Crystal & Space group & Functional & Remark & Highest Γ-point phonon frequency [cm-1] & experiment \\
\hline
BaCd2Ge2 & I4/mmm & r2SCAN meta-GGA & without LO-TO splitting & 212 & - \\
Zr9S2 & I41/amd & r2SCAN meta-GGA & without LO-TO splitting & 358 & - \\
Ba2LaBiO6 & R-3 & r2SCAN meta-GGA & without LO-TO splitting & 648 & - \\
Ba5Nb2O10 & Cmc21 & r2SCAN meta-GGA & has imaginary modes; without LO-TO splitting & 790 & - \\
BaNpO4(OH)·H2O & P-1 & r2SCAN meta-GGA & without LO-TO splitting & 3610 & - \\
ZnIn2SnO6 & R3 & r2SCAN meta-GGA & without LO-TO splitting & 635 & - \\
Ba3CaBi2O9 & P-3m1 & r2SCAN meta-GGA & has imaginary modes; without LO-TO splitting & 708 & - \\
Ca2Ta2O7 & Cmc21 & r2SCAN meta-GGA & without LO-TO splitting & 877 & - \\
V2O5 & Cmcm & r2SCAN+rVV10 & without LO-TO splitting & 1097 & V2O5 (Pmmn): highest zone-centre phonon 992 cm⁻¹ (Raman spectroscopy) \\
InSbS4 & P2/m & r2SCAN+rVV10 & without LO-TO splitting & 342 & - \\
Ca3Zr3WN8 & R-3m & r2SCAN meta-GGA & has imaginary modes; without LO-TO splitting & 699 & - \\
WN2 & Fd-3m & r2SCAN meta-GGA & without LO-TO splitting & 1251 & - \\
K2VO(P2O7) & P4bm & r2SCAN+U & without LO-TO splitting & 1226 & - \\
SrMnAsF & P4/nmm & r2SCAN meta-GGA & without LO-TO splitting & 293 & - \\
C7H14O2Cl2 & P1 & r2SCAN+rVV10 & without LO-TO splitting & 3428 & - \\
Er2(C2O4)(HPO3)2·4H2O & P-1 & r2SCAN meta-GGA & without LO-TO splitting & 3688 & - \\